DFT results

formula; space group; functional; theoretical band gap [eV]; lab value
AgO2Sc; P6_3/mmc, hexagonal; hybrid DFT (HSE06); 3.5; AgO2Sc (R-3m): optical gap = 3.8 eV (powder, diffuse reflectance)